Calculated properties

brucite (H2MgO2) / rVV10 / average volume per atom: 8.2 Å3/atom; vs experiment: volume 8.20 Å³/atom (diffraction)
Sb2IrAlO6 [Pmm2] / rev-vdW-DF2 / average volume per atom: 12.1 Å3/atom
Mg6LuSc [P-6m2] / rVV10 / density of electronic states g(E) within roughly 0.2 eV on either side of the Fermi level: 0.873 states/eV per atom
lead(II) telluride, 2D sheet / WC / conduction-band effective mass: 0.12 m₀
Pb2F3Cl [R3m] / r²SCAN / average electronic part of the relative permittivity: 3.423 / static refractive index n(0) averaged over directions: 1.850 / double refraction (ne − no): 0.019
cubic CsPbBr3 [Pm-3m] / PBEsol / lattice parameter a: 5.863 Å / crystallographic density Dx: 4.778 g/cm^3 / average nearest-neighbor distance ⟨dNN⟩: 3.174 Å / distance from bromine to the closest atom in its first coordination shell: 2.931 Å / largest Br–ligand distance in the first coordination shell: 2.931 Å; vs experiment: a = 5.874 Å (perovskite, high-temperature form); CsPbBr3 (orthorhombic, Pnma): density 4.87 g/cm³ (300 K)
SiMoTa2O8 [P-4m2] / PBEsol / largest single-site spin moment (m_max): 1.472 μ_B
Au3CuNi2Sn2 [Amm2], -1.2% uniaxial strain along [100] / PBEsol / average volume per atom: 16.3 Å3/atom